[DFT-LDA] ordered HgIn0.5Al0.5I2 (P1, #1), +1.5% isotropic strain within the (001) plane: computed band gap = 1.36 eV
[r²SCAN] α-MoO3 (Pnma), on the lattice of TeO3: computed band gap = 1.03 eV; vs measured: unstrained MoO3 (Pnma): optical gap 3.05 eV (approximate)
[HSE] NOSbTh2 (P3m1, #156): computed band gap = 0.24 eV
[GGA-PBEsol] ordered V2CS0.5Se0.5 (P-6m2, #187): computed band gap = 0.00 eV
[GW (G₀W₀@PBEsol)] gold(I) sulfide (Pn-3m, #224), under 2 GPa: computed band gap = 2.70 eV
[HSE] fergusonite lanthanum niobate, +1.6% uniaxial deformation along [001], cell otherwise fixed: computed band gap = 5.37 eV; vs measured: unstrained LaNbO4 (monoclinic fergusonite, C2/c): band gap 4.35 eV (powder, UV-vis diffuse reflectance)
[PBE0] Ti-Ru-Al compound TiRuAl2 (F-43m, #216), +2.4% isotropic strain within the (001) plane: computed band gap = 1.67 eV
[HSEsol] Mo5Ru3 (P4/mmm), on the lattice of Ta5Ru3: computed band gap = 0.00 eV
[HSE12] silver lanthanum arsenide Ag2LaAs2 (P-3m1, #164): computed band gap = 0.00 eV
[DFT-LDA] Ti-Nb-Co-Ga compound Ti2NbCo6Ga3 (Immm, #71): computed band gap = 0.00 eV
[HSE] CdCl3FK2 (Immm, #71): computed band gap = 4.99 eV
[AM05] LaMgOScZr (Pmmm, #47): computed band gap = 0.00 eV
[TPSS] As2MgO6 (P-31m, #162): computed band gap = 3.04 eV
[r²SCAN-L] TiSn3S3Se5 (P3m1): computed band gap = 0.53 eV
[HISS] ordered MgCuAs0.75P0.25 (I4mm, #107) (remark: doubtful): computed band gap = 0.47 eV
[LAK] Hf-Ru-Al compound Hf2RuAl3 (R-3m, #166): computed band gap = 0.00 eV
[HSE] Au2CdI4 (P-42m), on the lattice of Ag2CdI4: computed band gap = 1.86 eV
[HSE] Y-Ga compound Y2Ga (I4/mmm, #139): computed band gap = 0.00 eV
[evGW@r²SCAN] ordered Ba0.25Sr0.75S (P4/mmm, #123): computed band gap = 4.52 eV
[DD-r²SCANH] GeK2Mg3P4 (C222, #21): computed band gap = 1.96 eV
[HSE] chalcopyrite-type zinc tin antimonide: computed band gap = 0.48 eV; vs measured: band gap 0.4 eV (chalcopyrite)
[HSE] cubic gallium nitride, under biaxial strain of -2.4% in the (001) plane, other dimensions fixed: computed band gap = 3.33 eV; vs measured: unstrained GaN (zincblende, F-43m): band gap 3.23 eV (298 K)
[HSE03] Nb3Se (Pm-3n): computed band gap = 0.00 eV
[HSE] V-Ni compound VNi5 (F-43m, #216), at the lattice parameters of ZrNi5: computed band gap = 0.00 eV
[PBE0] barium silver sulfide BaAg2S2 (I4/mmm, #139): computed band gap = 2.64 eV
[GW (G₀W₀@HSE06)] Sc2InN3 (I4/mmm): computed band gap = 1.72 eV
[GW (G₀W₀@r²SCAN)] zincblende magnesium selenide: computed band gap = 4.40 eV; vs measured: band gap 4.05 eV (zinc blende, 300 K)
[SCAN] potassium lead antimonide K2PbSb2 (Ibam, #72) (remark: doubtful: the gap is so narrow that the bands may be crossed or inverted): computed band gap = 0.11 eV
[DD-RSH-CAM] TlGaF4 (P4/mmm), on the lattice of CsGaF4: computed band gap = 7.66 eV
[r²SCAN] Hf-Nb-Mo compound HfNb2Mo3 (P4/mmm, #123): computed band gap = 0.00 eV
[WC] Be3Cd3Se2Te4 (P3m1, #156): computed band gap = 0.22 eV
[WC] YAu2Ge2 (I4/mmm), on the lattice of YPd2Ge2: computed band gap = 0.00 eV